Computed values

Boltzmann equation in r2SCAN, with Hg's mass set to 65.4 predicts that Mg2HgZn2Se5 (C2) (temperature: 300, mass of: Hg, mass: 65.4) has a relative coherence contribution to the lattice thermal conductivity at room temperature (BTE, r2SCAN, one element's mass changed) of 2.54 %, a four-phonon contribution to the total scattering rate of heat-carrying phonons at room temperature with one element's mass modified (BTE, r2SCAN) of 20.8 %, a mean free path above which phonons carry half of the heat at room temperature (Boltzmann transport equation, r²SCAN, altered mass for one element) of 117.4 nm, an a-axis lattice thermal conductivity κ_lat at room temperature with mass substitution on one element (r2SCAN, phonon BTE) of 4.43 W/mK, a phonon thermal conductivity along the b axis at room temperature from r²SCAN Boltzmann transport calculations with the mass of one atomic species modified of 4.59 W/mK and a c-axis lattice thermal conductivity at room temperature from the Boltzmann transport equation in r2SCAN with the atomic mass of one element altered of 4.33 W/mK.
r2SCAN+rVV10 gives Y2Se5 (No. 63) a net magnetic moment μ of 0.00 Bohr magnetons per atom.
r2SCAN meta-GGA predicts that the Pb3Sr2O8(100) surface (No. 12) has a γ_surf of 0.75 J/m².
Boltzmann equation in the hybrid HSE06 predicts that MgRb2GeTe4 (No. 121) has a wave-like tunneling fraction of κL at room temperature from the Boltzmann transport equation with HSE06 of 12.16 %, a ratio of the largest to the smallest principal lattice thermal conductivity at room temperature calculated with the HSE06 hybrid functional of 2.91, a lowest principal lattice thermal conductivity κ_lat at room temperature with the HSE06 hybrid functional of 0.45 W/mK, a mode-averaged phonon linewidth normalized by frequency at room temperature with the HSE06 hybrid functional of 3.0 % and a mean phonon thermal conductivity at room temperature from Boltzmann transport with the HSE06 hybrid functional of 0.73 W/mK.
r2SCAN meta-GGA predicts that β-CrHgO4 has a κL along the highest-κ direction at room temperature (r2SCAN, BTE) of 2.05 W/mK.
harmonic phonons (r2SCAN+U, with PBEsol+U's Born charges) predicts that NiBF5 (No. 15) has a minimum Γ-point optical phonon frequency using r2SCAN with a Hubbard U correction (imaginary modes negative) of 53 cm⁻¹, an ω_max(Γ) (r2SCAN+U, no LO-TO splitting) of 1091 cm⁻¹, a r2SCAN+U frequency of the lowest cell-doubling zone-boundary phonon (imaginary modes listed as negative) of 20 cm⁻¹, a frequency of the most unstable phonon mode from r²SCAN+U (negative, or 0 if all modes are stable) of 0 cm⁻¹, a phonon ω_max (r2SCAN+U) of 1169 cm⁻¹ and a centroid of the r2SCAN+U phonon DOS of 413 cm⁻¹.
r2SCAN meta-GGA gives Cd9Rh4Nd11 (No. 65) (remark: 4f moments left out; the magnetic order is undecided) a net magnetic moment μ of 0.03 Bohr magnetons per atom.
Monte Carlo on r2SCAN's valleys gives InSiS3 (No. 162) (bands: r2scan, direction: fastest, kelvin: 300, field: 100, length: 50) a peak electron drift velocity of 1.137 10⁷ cm/s, a field strength at which the electron drift velocity rises to 90% of its maximum of 52 kV/cm, a field E_peak of maximum electron drift velocity of 71 kV/cm, a drop in electron drift velocity from its peak to its value at twice the peak field of 33 %, a drift velocity of electrons in an electric field of 100 kV/cm of 0.99 10⁷ cm/s and a mean electron energy ⟨E⟩ (F = 100 kV/cm) of 0.260 eV.
Meep, on r2SCAN+rVV10 gives Sn2Zn3Mg2 (No. 160) a wire-grid extinction ratio (ER) at λ = 248 nm of 16.2 dB and a TM transmittance of the wire-grid polarizer at 248 nm of 55 %.
r2SCAN+U gives VLi2F5 (No. 15) a shear modulus of 30 GPa and a Young's modulus of 77 GPa.
r2SCAN meta-GGA predicts that HoMn2 (P63/mmc) has a CIELAB chroma of 3, a CIE 1976 lightness (L*) of 76, an a* (CIE 1976 L*a*b*) of 2, a b* of 3, a smallest principal value of ħω_p of 0.93 eV and a plasma frequency anisotropy ωp,mid/ωp,max along the principal axes of 0.82.
r2SCAN+rVV10 gives K2PbO2 (P-1) a ρ_calc of 4.84 g/cc, a formation energy with respect to competing phases of -8 meV per atom and an atomization energy per atom of 3.56 eV atom⁻¹.
Boltzmann equation in r2SCAN gives In2S3 (No. 167) a relative coherence contribution to the lattice thermal conductivity at room temperature (BTE, r2SCAN) of 6.00 %, a r2SCAN Boltzmann-transport lattice thermal conductivity anisotropy (highest/lowest direction) at room temperature of 1.25, a lowest principal lattice thermal conductivity at room temperature from the phonon Boltzmann equation with r2SCAN force constants of 3.51 W/mK, a ⟨Γ/ω⟩ (phonon BTE, r2SCAN, 300 K) of 3.00 %, a BTE-calculated mean phonon thermal conductivity κph at room temperature using the r²SCAN functional of 3.81 W/mK and an isotropically averaged lattice contribution to the thermal conductivity for a crystallite size of 20 nm at room temperature (DFT, r2SCAN) of 1.58 W/mK.
an optimally tuned hybrid (PBE-based) predicts that CdS (No. 186) has an optimally tuned αSR of 32.5 % and a spatial spread of the Wannier orbital on which the hybrid functional is tuned of 2.76 Å².
r2SCAN+rVV10 predicts that β-MoAg2O4 has a net magnetic moment μ of 0.00 Bohr magnetons per atom.
r2SCAN+rVV10 predicts that the Ca3SbN(10-12) surface (No. 194) has a γ_surf of 1.06 J/m².
r2SCAN meta-GGA gives hexagonal Co2Ge (P63/mmc) a ρ_calc of 9.17 g/cc, a formation energy with respect to competing phases of 143 meV per atom, an atomization energy per atom of 4.35 eV atom⁻¹ and a D(EF) of 0.61 per eV per atom. Experimentally, it has a density of 8.91 g/cm³ (hexagonal).
r2SCAN+rVV10 predicts that BiHgAs (No. 160) has a net magnetic moment μ of 0.00 Bohr magnetons per atom.
Boltzmann equation in r2SCAN+rVV10 gives chalcopyrite SnCdP2 a relative coherence contribution to the lattice thermal conductivity at room temperature (BTE, r2SCAN) of 0.60 %, a r2SCAN Boltzmann-transport lattice thermal conductivity anisotropy (highest/lowest direction) at room temperature of 1.02, a lowest principal lattice thermal conductivity at room temperature from the phonon Boltzmann equation with r2SCAN force constants of 16.73 W/mK, a ⟨Γ/ω⟩ (phonon BTE, r2SCAN, 300 K) of 0.48 % and a BTE-calculated mean phonon thermal conductivity κph at room temperature using the r²SCAN functional of 16.83 W/mK. In experiments on it, the thermal conductivity is 14 W/(m K) (chalcopyrite, 300 K).
the Boltzmann equation for a metal (on r2SCAN's electron-phonon coupling, with PBEsol's spin-orbit correction) gives HfZrTaW3 (R3m) (spin-orbit: if heavy) a resistivity due to electron-phonon scattering at room temperature of 14.55 micro-ohm cm, an electrical resistivity due to phonon scattering at room temperature in the direction of highest conductivity (r²SCAN plus any spin-orbit coupling correction) of 13.58 micro-ohm cm, a r2SCAN electrical resistivity anisotropy ratio (max/min, including any SOC correction) of 1.25, an electron mean free path λ at room temperature (r2SCAN, with any SOC correction) of 14.1 nm, a Drude momentum relaxation time of electrons at room temperature in r2SCAN, with any spin-orbit coupling correction included of 23.1 fs and an electrical resistivity of a square nanowire 8 nm wide at room temperature (r2SCAN, with any SOC correction) of 33.9 micro-ohm cm.
a fit to the RPA's screening (on r2SCAN's bands) predicts that CaCd7Te8 (F-43m) has a range-separation parameter of 1.11 Å⁻¹.
r2SCAN, at 300 K with vibrations gives Zr3Hf2N4 (No. 164) a V(300 K) from r2SCAN with phonon contributions of 13.35 Å³/atom.
r2SCAN meta-GGA predicts that Pb8Ti8O23 (Pmm2) has a volume per atom of 13.7 Å³/atom.
r2SCAN meta-GGA gives the AuSr2N(150) surface (No. 63) a γ_surf of 0.56 J/m².
r2SCAN meta-GGA gives InIrLi2 (No. 216) an E_f of -0.32 eV atom⁻¹.
r2SCAN meta-GGA predicts that Ag2O3 (No. 43) has a total (electronic + ionic) dielectric constant of 13.0.
GW (G0W0 from r2SCAN) predicts that YNaS2 (No. 166) (start: r²SCAN) has a calculated bandgap of 3.98 eV. In the lab, YNaS2 (R-3m) shows a band gap of 4.01 eV (doped, band edge in photoluminescence excitation).
TASK predicts that In3ScS6 (No. 146) has a TASK-calculated energy separation between the lowest direct gap and the fundamental gap of 0.13 eV.
perturbation theory (r2SCAN) predicts that CuYS2 (No. 62) has an ε∞ (AMSET input) of 7.1.
r2SCAN meta-GGA predicts that NbLaSi3 (No. 194) has a width of the photon-energy range with indefinite permittivity of 0.00 eV, a CIELAB chroma of 0.0, a CIE 1976 lightness (L*) of 76, an a* (CIE 1976 L*a*b*) of 0.00, a b* of 0.0 and a smallest principal value of ħω_p of 2.94 eV.
r2SCAN meta-GGA predicts that Cu3Au-type Pt3Sc has a spin polarization of the current (negative for minority spin) of 0.00 %, a min. plasma freq. over all directions of 4.93 eV, a maximum directional plasma frequency ωp,max of 4.93 eV, a ρ × λ of 10.2 10⁻¹⁶ Ω m², a product of bulk resistivity and mean free path along the most favourable axis of 10.2 10⁻¹⁶ Ω m² and a ρλ figure of merit along the least favorable axis of 10.2 10⁻¹⁶ Ω m².
r2SCAN meta-GGA predicts that NbScGe (No. 129) has a ρ_calc of 6.13 g/cc, a formation energy with respect to competing phases of -28 meV per atom, an atomization energy per atom of 5.50 eV atom⁻¹ and a D(EF) of 0.45 per eV per atom.